When Hf5Cr3Zn4N4 (Cm) is calculated with r2SCAN meta-GGA (remark: doubtful: the cells may differ in a second way, such as a distortion that only some of them made, so their differences needn't come from the stated change), the mass density is 10.12 g/cm³, the average nearest-neighbour interatomic distance is 2.257 Å, the lattice parameter a is 26.78 Å, the lattice parameter b is 3.123 Å, the unit-cell parameter c is 5.374 Å and the conventional-cell β is 94.09 deg.
We ran DFT (PBEsol) on SrBi2O6 (P-31m) and found that its V/N is 16 Å³ per atom. In the lab, it shows a volume of 15.77 Å³/atom (diffraction).
We ran BEEF-vdW on the (001) surface of TiPd2 (I4/mmm) (17.2 Å film) and found that its density of states N(E) averaged over approximately E_F ± 0.2 eV is 0.875 states/eV per atom.
When Ti2Te3Se3 (Pm) is calculated with r2SCAN+D3(BJ), the calculated bandgap is 0.0 eV.
When CsCrSe2 (R-3m) is calculated with MACE-MPA-0 (machine-learned potential), the K_0 is 36 GPa.
When a 2D slab of CuBiSeTe is calculated with HSE12, the calculated widest band gap in the vicinity of the Fermi level is 1.101 eV and the calculated HOMO-LUMO gap is 1.101 eV.
We ran r2SCAN meta-GGA on a neutral antimony antisite on the tellurium site in AuSbTe2 (Cmmm) (32 atoms per supercell, pure elements as reference) (remark: doubtful) and found that its defect formation enthalpy ΔH_f is -0.1 eV.
We ran MS-PBEl on Ba4CuAu2 (C2/m) and found that its calculated bandgap is 0.0 eV.